DFT results

Q: What does HSE06 give for tetragonal Sc<sub>5</sub>Cu<sub>4</sub>Al (P4/mmm) (uniaxial [100] strain of +3%)?
A: The mean density of states in a window of roughly ±0.2 eV centred on E<sub>F</sub> is 0.546 states/eV per atom, the E(ε) − E(0) is 4.038 meV/atom and the longitudinal stress in uniaxial tension (+) or compression (−) is 2.293 GPa.

Q: What does HSE06 give for MoSn2S3Se3 (R3)?
A: The mean density of states in a window of roughly ±0.2 eV centred on E<sub>F</sub> is 0.184 states/eV per atom.

Q: What does PBEsol give for TiSn2O6 (P-31m)?
A: The elastic stiffness c33 is 247.4 GPa, the elastic stiffness c44 is 137.6 GPa, the isotropic Poisson ratio (VRH) is 0.276, the longitudinal sound velocity v<sub>l</sub> (polycrystalline) is 7.429 km/s, the polycrystalline transverse sound velocity is 4.135 km/s and the θ<sub>D</sub> from elastic constants is 610.8 K.

Task: estimate the MACE-MPA-0 (machine-learned potential) result for orthorhombic ordered Cs<sub>0.5</sub>K<sub>1.5</sub>S (Fmmm).
Answer: polycrystalline transverse sound velocity 1.856 km/s and θ<sub>D</sub> from elastic constants 183.3 K

Task: estimate the r2SCAN+D3(BJ) result for Ba2Ag2ZnO2Te2 (I4/mmm).
Answer: calculated minimum direct band gap 0.459 eV

Task: estimate the r2SCAN-L result for monoclinic InB<sub>3</sub>N<sub>2</sub>P<sub>2</sub> (Pm).
Answer: mean density of states in a window of roughly ±0.2 eV centred on E<sub>F</sub> 0.139 states/eV per atom

Q: What does SOGGA give for tetragonal PdNiSn (P4/nmm)?
A: The enthalpy of formation is -0.38 eV atom⁻¹.

Q: What does MEAM (force field) give for orthorhombic MnFe<sub>5</sub>Co<sub>6</sub> (Cmmm)?
A: The V/N is 11.5 A^3/atom.

Q: What does PET-OMat-S (machine-learned potential) give for trigonal In<sub>4</sub>NAsP<sub>2</sub> (P3m1)?
A: The G<sub>Hill</sub> is 28.52 GPa, the polycrystalline Young's modulus (Hill) is 74.03 GPa, the elastic stiffness c11 is 96.51 GPa, the elastic stiffness c12 is 43.11 GPa, the elastic stiffness c13 is 37.13 GPa and the elastic stiffness c33 is 123.9 GPa.

Q: What does r2SCAN+rVV10 give for monoclinic ordered Sn<sub>0.5</sub>Ge<sub>0.5</sub>Se (Pm) (uniaxial [010] strain of -1.5%)?
A: The calculated minimum direct band gap is 1.004 eV.

Task: estimate the rVV10 result for thiourea (CH<sub>4</sub>N<sub>2</sub>S) (Pnma) (uniaxial [001] strain of +1.2%).
Answer: electron band mass 1.49 m₀

Task: estimate the r2SCAN result for orthorhombic Sb<sub>2</sub>STe<sub>2</sub> (Imm2) (in the Ga<sub>2</sub>STe<sub>2</sub> lattice).
Answer: mean density of states in a window of roughly ±0.2 eV centred on E<sub>F</sub> 0.420 states/eV per atom

Task: estimate the PBEsol result for monoclinic IrN<sub>2</sub> (P2<sub>1</sub>/c) (uniaxial [010] strain of +1%).
Answer: harmonic mean of the directional hole effective masses 0.395 m₀, E(ε) − E(0) 2.268 meV/atom and longitudinal stress in uniaxial tension (+) or compression (−) 8.181 GPa

Task: estimate the r2SCAN result for tetragonal HfMo<sub>8</sub> (I4/mmm).
Answer: V/N 16.1 A^3/atom

Q: What does rev-vdW-DF2 give for TaWMo2S8 (Cm) (-2.4% biaxial strain in the (100) plane)?
A: The calculated bandgap is 0.00 eV.

Task: estimate the r2SCAN result for normal spinel MgAl<sub>2</sub>O<sub>4</sub> (-0.5% equibiaxial strain in (110)).
Answer: electron band mass 0.40 m₀

Q: What does LDA give for Li3AsO4 (P-43n)?
A: The electron band mass is 0.59 m₀.

Q: What does HISS give for trigonal CaPdPO<sub>6</sub> (P312) ((0001)-plane biaxial strain: -3.6%, cell clamped out of plane) (remark: doubtful: the average over energy may be far from the value at the Fermi level itself, and can even change the other way)?
A: The mean density of states in a window of roughly ±0.2 eV centred on E<sub>F</sub> is 0.459 states/eV per atom.

Q: What does vdW-DF2 give for Ga2TeSe (P63mc)?
A: The calculated bandgap is 0.29 eV.
Measurements on GaTe0.5Se0.5 (alloy, monoclinic, C2/m) find a band gap of 1.8 eV (nanostructure, photoluminescence).

Q: What does vdW-DF-C09 give for CoNi3SiGe (P-6m2)?
A: The mean density of states in a window of roughly ±0.2 eV centred on E<sub>F</sub> is 0.647 states/eV per atom.

Task: estimate the MACE-MPA-0 (machine-learned potential) result for orthorhombic In<sub>4</sub>AlN<sub>3</sub>Sb<sub>2</sub> (Imm2).
Answer: enthalpy of formation -0.02 eV atom⁻¹

Q: What does PET-OMat-S (machine-learned potential) give for Mg5SnS5Se (Pm)?
A: The G<sub>Hill</sub> is 40.70 GPa, the polycrystalline Young's modulus (Hill) is 101.3 GPa, the isotropic Poisson ratio (VRH) is 0.244, the longitudinal sound velocity v<sub>l</sub> (polycrystalline) is 5.967 km/s, the polycrystalline transverse sound velocity is 3.471 km/s and the θ<sub>D</sub> from elastic constants is 424.9 K.

Task: estimate the SCAN+rVV10 result for tetragonal ordered Cd<sub>0.8</sub>Hg<sub>0.2</sub>O (I4/m).
Answer: mean density of states in a window of roughly ±0.2 eV centred on E<sub>F</sub> 0.141 states/eV per atom

Q: What does r2SCAN give for tetragonal Cs<sub>2</sub>GeCl<sub>2</sub>At<sub>2</sub> (I4/mmm) (in the Cs<sub>2</sub>SnCl<sub>2</sub>At<sub>2</sub> lattice)?
A: The ⟨d<sub>NN</sub>⟩ is 3.144 Å and the mean bond length between the Ge site and its 4 nearest neighbours is 2.823 Å.